DFT results

PBEsol gives TaNb6Co6 (space group R-3m) (+0.75% biaxial strain in the (10-10) plane) an atomic volume of 13.9 A^3/atom. GAM predicts that LiCuAg3Zn4 (space group Imm2) (+1% biaxial strain in the (010) plane) has an atomic volume of 16.5 A^3/atom. HSE06 predicts that tetragonal HgMg$_{4}$S$_{5}$ (space group I$\bar{4}$) has an atomic volume of 23.2 A^3/atom. LDA gives tetragonal SiSe$_{2}$ (silicon diselenide) (space group I$\bar{4}$2d) an atomic volume of 24.3 A^3/atom. Experiment gives SiSe2 (Ibam) a volume of 28.28 Å³/atom (diffraction). MACE-MPA-0+D3(BJ) (machine-learned potential) gives GeI4 (space group I-42m) (at 6 GPa) an atomic volume of 31.8 A^3/atom. Measurements on GeI4 (Pa-3) at ambient pressure find a volume of 42.02 Å³/atom (diffraction). MACE-MPA-0 (machine-learned potential) gives CsIrF6 (space group R-3m) (+1.5% uniaxial strain along [0001]) an atomic volume of 21.1 A^3/atom. PET-OMat-S (machine-learned potential) predicts that CrB-type manganese monoboride (+1.6% isotropic strain within the (010) plane) has an atomic volume of 8.5 A^3/atom. Measurements on unstrained MnB (Pnma) find a volume of 8.58 Å³/atom (diffraction). PBEsol gives K2Cd2STeSe (space group Cm, No. 8) (biaxially strained by -0.75% in the (001) plane) an atomic volume of 30.6 A^3/atom. r²SCAN gives trigonal MgGeZnSe$_{3}$ (space group P3m1) an atomic volume of 20.6 A^3/atom. GFN1-xTB (tight binding) gives monoclinic Sn$_{7}$Ge$_{5}$Si$_{2}$ (space group Cm) an atomic volume of 28.0 A^3/atom. r²SCAN predicts that trigonal InCuTiCl$_{6}$ (space group P312) (+1.5% isotropic strain within the (0001) plane) has an atomic volume of 26.4 A^3/atom. PET-OMat-S (machine-learned potential) predicts that tetragonal Pt$_{2}$Si$_{3}$ (space group P$\bar{4}$c2) has an atomic volume of 15.8 A^3/atom.